First-principles data

Compound  Space group  Case  lab value  Functional  Remark  Result
GaB2As3  P3m1  -  -  SevenNet-l3i5 (machine-learned potential)  -  volume 16 Å³ per atom
half-Heusler PtHfGe  -  -  -  PET-OMat-S (machine-learned potential)  -  formation energy -1.0 eV per atom
SrZnPF  P4/nmm  -  -  DFT-PBEsol  -  electron effective mass 0.25 electron masses
intermetallic LiPdAl2  Fm-3m  -  -  DFT-PBEsol  -  formation energy -0.7 eV per atom
c-Si  -  -  volume 20.02 Å³/atom (diffraction)  WC  -  volume 20 Å³ per atom
Ni  Fm-3m  -  saturation moment per atom 0.61 μB (fcc)  DFT-PBEsol  -  magnetic moment 0.6 μB per atom
W2SSe3  P-3m1  -  -  r²SCAN+D3(BJ)  -  density 8.868 g/cm³; mean distance to the nearest neighbour 2.490 Å; lattice constant a 3.265 Å; lattice constant c 25.82 Å; mean distance from the W site to its 6 nearest neighbours 2.499 Å
Ba3N (barium nitride)  P6_3/mcm  ε_[0001] = +1%, uniaxial  -  DFT-PBE  -  mean transverse strain -0.123 %
Ca2InGe (calcium indium germanide)  Fmmm  -  -  SevenNet-l3i5 (machine-learned potential)  -  highest zone-centre vibration of the computed cell 187.8 cm⁻¹
CaF2 (calcium fluoride)  Fm-3m  -2% biaxial strain parallel to (001)  unstrained CaF2 (Fm-3m): band gap 12.0 eV (298 K)  GW (G₀W₀@LDA)  -  calculated band gap 11.1 eV
intermetallic PtFe5  Cmmm  -  -  MACE-MPA-0 (machine-learned potential)  -  volume 13 Å³ per atom
MgGeAs2  Pna2_1  -  -  DFT-PBEsol  -  calculated smallest direct gap 0.772 eV
rock-salt ScN  Fm-3m  ε_[001] = +1.5%, uniaxial  -  TPSS  -  density of states within about 0.2 eV of the Fermi level 0.018 states/eV per atom
3C-SiC  F-43m  ε_[001] = +1.2%, uniaxial  unstrained SiC (3C, F-43m): hole mass 0.45 m_e  GLLB-SC  -  hole mass (harmonic mean over directions) 0.467 m_e
Hf5NbN6  P-3m1  -  -  TPSS  doubtful: it includes the strain energy of another functional's geometry  formation energy -1.7 eV per atom
TiO2 (anatase)  -  -  electronic permittivity 6.25 (anatase, single crystal, from square of refractive index)  DFT-PBE  -  lowest optical phonon at the zone centre (negative if imaginary) 119.1 cm⁻¹; mean electronic relative permittivity 6.716
Zr4N4SO  Cm  -  -  SevenNet-0+D3(BJ) (machine-learned potential)  -  shear modulus (Hill average) 40.10 GPa; Young's modulus (Hill average) 101.2 GPa; Poisson's ratio (Hill average) 0.262; longitudinal speed of sound in a polycrystal 5.072 km/s; transverse speed of sound in a polycrystal 2.879 km/s; elastic Debye temperature 377.4 K
SnSb2Te4  -  two-dimensional crystal, both in-plane lattice constants changed by +1.6%  -  PET-OMat-S (machine-learned potential)  -  lowest optical phonon at the zone centre (negative if imaginary) 29.38 cm⁻¹
Cd5S3Se2  R3m  -  -  PBE+D4  -  hole mass (harmonic mean over directions) 0.272 m_e
LuAl3O6 (lutetium aluminum oxide)  R-3  -  -  DFT-PBE  -  formation energy -3.1 eV per atom
Sc2GaBi3  P-6m2  -  -  DFT-PBE  -  volume 29 Å³ per atom
TaCd3  Pm-3m  -  -  DFT-PBE  -  volume 20 Å³ per atom
Mg2Zn3O5 (magnesium zinc oxide)  Imm2  +1.5% biaxial strain parallel to (010)  Zn0.6Mg0.4O (alloy, wurtzite, P63mc): optical gap 4.35 eV (film, 298 K, direct-gap plot, excitonic edge, barrier layer, optical transmittance)  HSE06@PBE  -  calculated smallest direct gap 3.197 eV
GaN (gallium nitride)  P6_3/mmc  under 1.5 GPa  GaN (P63mc) at ambient pressure: volume 11.52 Å³/atom (diffraction)  r²SCAN+rVV10  -  volume 15 Å³ per atom